Compound & Space group & Case & Method & Remark & Result & expt. \\
\hline
WSSe & - & atomically thin sheet, biaxially strained in plane by +1.5% & DFT-PBEsol & doubtful & valence band maximum below the vacuum level 5.84 eV & - \\
InGaSe$_{2}$ & No. 164 & - & PET-OMAD-S+D3(BJ) (machine-learned potential) & without LO-TO splitting & highest optical phonon frequency at Γ 270 cm-1 & - \\
Sb$_{2}$TlP$_{3}$ & No. 187 & - & r²SCAN+rVV10 & - & volume 27.7 Å³ per atom & - \\
Cu$_{2}$S & No. 63 & - & DFT-r2SCAN & - & formation enthalpy -0.22 eV atom⁻¹ & Cu2S (orthorhombic): formation enthalpy -79.5 kJ/mol (298 K) \\
MgZn6O7 & Cm & +1% biaxial strain in the (001) plane & DFT-PBE & - & a-axis length 10.95 Å; lattice parameter b 3.308 Å; c-axis length 9.656 Å; mass density 5.037 g cm⁻³; average nearest-neighbor distance ⟨d$_{NN}$⟩ 2.002 Å; distance from oxygen to the closest atom in its first coordination shell 1.987 Å & - \\
Mg$_{3}$SeTe$_{2}$ & No. 156 & - & GW (G₀W₀@LDA) & - & calculated direct band gap 2.996 eV & - \\
tetragonal WO$_{3}$ & No. 129 & - & DFT-PBE & - & calculated bandgap energy 0.62 eV & WO3 (P21/c): band gap 2.8 eV (approximate) \\
SrTl$_{2}$ & No. 194 & in the BaTl$_{2}$ lattice & DFT-PBEsol & - & electronic density of states near the Fermi level (within about 0.2 eV) 0.339 states/eV per atom & - \\
Tl2SnCl6 & Fm-3m & - & MACE-MPA-0 (machine-learned potential) & - & volume 29.7 Å³ per atom & volume 27.53 Å³/atom (diffraction) \\
ZnSnO$_{3}$ & No. 155 & - & DFT-PBE & - & mass density 6.537 g cm⁻³; average nearest-neighbor distance ⟨d$_{NN}$⟩ 2.051 Å; a-axis length 5.330 Å; c-axis length 14.38 Å; average distance from the Zn site to its 6 nearest neighbors 2.180 Å & - \\
CuSe & P4/nmm & +0.8% uniaxial strain along [110] & r²SCAN+rVV10 & - & electronic density of states near the Fermi level (within about 0.2 eV) 0.688 states/eV per atom; average electron speed at the Fermi level 4.599 10⁵ m/s; ΔE vs. the undeformed cell 0.167 meV/atom; uniaxial stress σ (positive in tension) 0.481 GPa & - \\
BiPO5 & Cc & - & DFT-PBE & - & lowest Γ-point phonon frequency excluding acoustic modes (imaginary reported as negative) 65.56 cm-1 & - \\